DFT results

Compound & Space group & Case & Theory & Remark & Result & measured \\
\hline
fluorite-type PbF₂ & - & biaxially strained by -2.4% in the (001) plane & GW (G0W0@PBE) & - & calculated E_g^dir 6.429 eV & unstrained PbF2 (Fm-3m): band gap 5.84 eV (298 K, reflectance) \\
TlGaPAs & I4̄m2 & - & r2SCAN+D3(BJ) & doubtful: it includes the strain energy of another functional's geometry & E_f -0.15 eV per atom & - \\
La2ScTa & Pmm2 & - & MACE-MPA-0 (machine-learned potential) & - & V/N 26.5 Å³/atom & - \\
Ag₂Cu₂Al & I4mm & - & PBEsol & - & average DOS within approximately ±0.2 eV of the Fermi level 0.260 states/eV per atom & - \\